Within HSE06@PBE, the (001) surface of diamond cubic Si (space group Fd-3m) (5.5 Å film, hydrogen-capped) is found to have a calculated band gap of 2.7 eV. Measurements on bulk Si (diamond structure, Fd-3m) find a band gap of 1.1 eV (0 K).
Within DFT (PBEsol), ordered Sn₀.₅Si₀.₅O₂ (space group P2₁/c, No. 14) is found to have a calculated band gap of 2.1 eV.
MoWSTe₃ (space group Cm, No. 8) was studied in HSE06@PBE, where its calculated band gap equals 1.0 eV.
the Bi₂Pb₂Te₅(010) surface (space group Cm, No. 8) (12.7 Å film) was studied in DFT (PBE), where its calculated band gap equals 0.7 eV.
TaTi₄SiGe₆ (space group P2, No. 3) was studied in DFT (PBE), where its calculated band gap equals 0.0 eV.
Within DFT-LDA, ScGe2GaTe5 (space group P3m1) is found to have a calculated band gap of 0.0 eV.
Within HSE06@PBE, the zinc-blende gallium(III) arsenide(110) surface (16.3 Å film) is found to have a calculated band gap of 1.3 eV. Measurements on bulk GaAs (F-43m) find a band gap of 1.35 eV (direct).
Within HSE06 hybrid DFT, Zn₂MgCdTe₄ (space group Pm, No. 6) is found to have a calculated band gap of 2.0 eV.
Within DFT (PBEsol), SrPbZrHfO6 (space group I-4) is found to have a calculated band gap of 3.4 eV.
A freestanding sheet of ordered InSe₀.₅S₀.₅ (space group Pm, No. 6) (1 layer) was studied in HSE06 hybrid DFT, where its calculated band gap equals 2.6 eV.
AlGaIn₂O₆ (space group R3, No. 146) was studied in r²SCANh, where its calculated band gap equals 3.4 eV.
Within HSE06@PBE, SnZn₂GeN₄ (space group Pc, No. 7) is found to have a calculated band gap of 2.2 eV.
Ag₃KSe₂ (space group C2/m, No. 12) was studied in DFT (PBEsol), where its calculated band gap equals 0.0 eV. Experimentally, it has a band gap of 1.0 eV (powder, UV-vis spectroscopy).
Within HSE06@PBE, a sheet of r-BN (space group R3m) (2 layers) is found to have a calculated band gap of 5.7 eV. In experiments on BN (R3m), the optical gap is 6.15 eV (film, 1 layer, 4 K, deep-UV reflectance contrast).
ordered In₀.₅Ga₀.₅S (space group P6₃mc, No. 186) was studied in optB88-vdW, where its calculated band gap equals 1.0 eV.
Within DFT (PBEsol), the BAl₂As₂Sb(100) surface (space group Imm2, No. 44) (3.9 Å film) is found to have a calculated band gap of 1.5 eV.
CsLuS2 (space group R-3m) was studied in HSE06@PBE, where its calculated band gap equals 3.1 eV.
the In₄Au(110) surface (space group Ccce, No. 68) (8.6 Å film) was studied in DFT (PBE), where its calculated band gap equals 0.0 eV.
SnSi₂Ge₃ (space group Pmn2₁, No. 31) was studied in HSE06 hybrid DFT, where its calculated band gap equals 0.9 eV.
the w-indium(III) nitride(11-20) surface (3.6 Å film) was studied in HSEsol, where its calculated band gap equals 2.0 eV. Measurements on bulk InN (wurtzite, P63mc) find a band gap of 0.67 eV (300 K).
The (110) surface of PdPt2Ni (space group Pmmm) (8.9 Å film) was studied in WC, where its calculated band gap equals 0.0 eV.
A freestanding sheet of ferrous iodide (space group P-3m1, No. 164) (2 layers) was studied in DFT (PBEsol), where its calculated band gap equals 0.0 eV.
the ordered Sn₁.₅Ge₀.₅C(11-20) surface (space group P3m1, No. 156) (3.8 Å film) was studied in DFT (PBEsol), where its calculated band gap equals 0.6 eV.
Within PBE+D3(BJ), a sheet of Cd2AsI (space group P3m1) (1 layer) is found to have a calculated band gap of 0.3 eV.
the dinickel trioxide(0001) surface (space group R-3c, No. 167) (8.8 Å film) was studied in r2SCAN meta-GGA, where its calculated band gap equals 0.7 eV.
Within DFT (PBEsol), NbHfO₄ (space group P-4m2, No. 115) is found to have a calculated band gap of 0.0 eV.
Within HSE06 hybrid DFT, ordered Zr₀.₅Ti₀.₅Cl₄ (space group P2, No. 3) is found to have a calculated band gap of 3.7 eV.
the MnP-type zirconium monotelluride(010) surface (3.7 Å film) was studied in DFT (PBEsol), where its calculated band gap equals 0.0 eV.
Within DFT (PBE), InGa2AsP2 (space group P4mm) is found to have a calculated band gap of 0.0 eV.
A sheet of CdCl2-type NiCl2 (space group R-3m) (2 layers) was studied in r²SCAN0, where its calculated band gap equals 5.9 eV. Experiment gives bulk NiCl2 (R-3m) a band gap of 4.7 eV (single crystal, 100 K, photoconductivity).
Within DFT (PBE), B1 zinc(II) oxide is found to have a calculated band gap of 1.0 eV. Measurements on ZnO (P63mc) find a band gap of 3.3 eV (298 K).
Within DFT (PBEsol), the CdZr₃(111) surface (space group Pm-3m, No. 221) (5.1 Å film) is found to have a calculated band gap of 0.0 eV.